Simulation summary

Task: estimate the DFT (PBEsol) result for Ba5V4O15 (P-3m1).
Answer: bulk modulus 112 GPa

Q: What does DFT (PBEsol) give for RbSnTe2F (P2_1/m)?
A: The bulk modulus is 20 GPa.

Q: What does hybrid DFT (HSE06) give for TaNbWMo (I4/mmm)?
A: The bulk modulus is 250 GPa.

Task: estimate the DFT (r2SCAN) result for MoAlB4 (P6/mmm).
Answer: bulk modulus 244 GPa

Q: What does MACE-MPA-0 (machine-learned potential) give for Zr4N2TeSe (P-6m2)?
A: The bulk modulus is 159 GPa.

Task: estimate the SG4 result for TaNb2W2Mo (Cmmm).
Answer: bulk modulus 250 GPa

Q: What does PET-OMat-S (machine-learned potential) give for HfTiN (P3m1)?
A: The bulk modulus is 161 GPa.

Task: estimate the DFT (PBEsol) result for CaCoS2O8 (C2/m).
Answer: bulk modulus 62 GPa

Q: What does DFT (PBEsol) give for In2AlAs3 (P-3m1)?
A: The bulk modulus is 76 GPa.

Q: What does DFT (PBEsol) give for MgAuIn (F-43m)?
A: The bulk modulus is 74 GPa.

Task: estimate the hybrid DFT (HSE06) result for Ta2AuAl (I4/mmm).
Answer: bulk modulus 190 GPa

Task: estimate the MACE-MPA-0+D3(BJ) (machine-learned potential) result for La2YScO6 (P-6m2).
Answer: bulk modulus 107 GPa

Task: estimate the MACE-MPA-0 (machine-learned potential) result for SrCaAg2Ni2Si4 (C222).
Answer: bulk modulus 85 GPa

Q: What does MACE-MPA-0 (machine-learned potential) give for BaMgAu2Zn (I-4m2)?
A: The bulk modulus is 46 GPa.

Task: estimate the PET-OMAD-S (machine-learned potential) result for ordered Zn0.5Hg0.5S (Pmn2_1).
Answer: bulk modulus 57 GPa

Task: estimate the Stillinger-Weber (force field) result for Cd3Hg2S4Se (R3m).
Answer: bulk modulus 62 GPa

Task: estimate the PET-OMat-S (machine-learned potential) result for Co2PtNi (I4/mmm).
Answer: bulk modulus 167 GPa

Task: estimate the DFT (r2SCAN) result for Hf5Zn (P-62m).
Answer: bulk modulus 107 GPa

Task: estimate the PET-OMat-S (machine-learned potential) result for HfZrSi (P6_3/mmc).
Answer: bulk modulus 126 GPa

Task: estimate the PET-MAD-S 1.6 (machine-learned potential) result for In3B2As4Sb (R3m).
Answer: bulk modulus 64 GPa

Q: What does DFT (PBEsol) give for FrAuSe (Cmcm)?
A: The bulk modulus is 14 GPa.

Q: What does DFT (LDA) give for Li2HfCl6 (lithium hafnium chloride) (R-3)?
A: The bulk modulus is 22 GPa.

Task: estimate the DFT (PBEsol) result for Mo2RhNi (P4/mmm).
Answer: bulk modulus 279 GPa

Task: estimate the hybrid DFT (HSE06) result for SrCdSi (I-4m2).
Answer: bulk modulus 47 GPa

Q: What does SevenNet-0 (machine-learned potential) give for Cu6GaGe (P-6m2)?
A: The bulk modulus is 113 GPa.

Task: estimate the PET-OMat-S (machine-learned potential) result for Au2In3Sb (P-4m2).
Answer: bulk modulus 49 GPa

Task: estimate the PET-OMat-S (machine-learned potential) result for Ru2Al7 (P-31m).
Answer: bulk modulus 121 GPa

Task: estimate the DFT (PBEsol) result for Ti2TaNbC4 (P2/m).
Answer: bulk modulus 298 GPa

Q: What does PET-OMat-S (machine-learned potential) give for RbBa2TaO5 (Immm)?
A: The bulk modulus is 80 GPa.

Task: estimate the DFT (PBEsol) result for SrBaZnN2 (I4mm).
Answer: bulk modulus 64 GPa

Task: estimate the PET-OMAD-S (machine-learned potential) result for Mo (molybdenum).
Answer: bulk modulus 259 GPa
Experiment gives it a bulk modulus of 273 GPa (bcc, powder, 300 K, synchrotron XRD in diamond anvil cell).

Task: estimate the DFT (PBEsol) result for HfSnO4 (Cmmm).
Answer: bulk modulus 209 GPa